Pb₂ZrSnO₆ (No. 225) by vdW-DF-C09 (remark: doubtful: it includes the strain energy of another functional's geometry) -> ΔHf -2.15 eV/atom
Ni2Si (Pnma) by BLYP (remark: doubtful: it includes the strain energy of another functional's geometry) -> ΔHf -0.32 eV/atom; vs measured: formation enthalpy -141 kJ/mol (thermochemical value of Oelsen and Samson-Himmelstjerna)
Al₄B₄Sb₅As₃ (No. 156) by PET-OMat-S (machine-learned potential) -> ΔHf 0.17 eV/atom
Pt₄Pd₃NiSi₈ (No. 6) by MACE-MPA-0 (machine-learned potential) -> ΔHf -0.61 eV/atom
Mn₂P (No. 189), spin-polarized, FM by r2SCAN (remark: doubtful: it includes the strain energy of another functional's geometry) -> ΔHf -0.53 eV/atom
HfWSi₄ (No. 22) by SCAN (remark: doubtful: it includes the strain energy of another functional's geometry) -> ΔHf -0.29 eV/atom
TaP (No. 189) by PBEsol -> ΔHf -0.37 eV/atom
WMoP₂Cl₂ (No. 187) by PET-OMat-S (machine-learned potential) (remark: doubtful: it includes the strain energy of another functional's geometry) -> ΔHf -0.04 eV/atom
RhCuAl₄ (No. 97) by MACE-MPA-0 (machine-learned potential) -> ΔHf -0.48 eV/atom
PtBi2 (P31m) by LDA -> ΔHf -0.23 eV/atom
HgGeSe₂ (No. 187) by rVV10 -> ΔHf 0.03 eV/atom
Ti₂Ni (No. 140) by PBEsol -> ΔHf -0.28 eV/atom; vs measured: Ti2Ni (Fd-3m): formation enthalpy -75.8 kJ/mol (give or take 0.018, by solution calorimetry)
DyMn16Ir12 (R3m) by PBE -> ΔHf -0.02 eV/atom
Sr₃ZrSn₂O₉ (No. 65) by PBE -> ΔHf -2.56 eV/atom
MnGaSe2I (P2/m) by MACE-MPA-0 (machine-learned potential) (remark: not the ground state) -> ΔHf -0.30 eV/atom
Tl₃Cl₂I (No. 187) by MACE-MPA-0 (machine-learned potential) -> ΔHf -0.99 eV/atom
Ti₂InC MAX phase by PET-MAD-S 1.6 (machine-learned potential) -> ΔHf -0.83 eV/atom
Sn2S3Se (P3m1) by PBE+D3(BJ) -> ΔHf -0.50 eV/atom
MnRhNiPb (F-43m) by PET-OMat-S (machine-learned potential) -> ΔHf 0.06 eV/atom
Sr₃ZrTi₂O₉ (No. 65) by r2SCAN -> ΔHf -3.52 eV/atom
SiGe (No. 194) by PBEsol -> ΔHf 0.26 eV/atom
LaV₂PbO₆ (No. 65) by PBE+U -> ΔHf -2.66 eV/atom
Li₈SeS₃ (No. 221) by PBE -> ΔHf -1.33 eV/atom
NbReS₄ (No. 187) by rev-vdW-DF2 -> ΔHf -0.83 eV/atom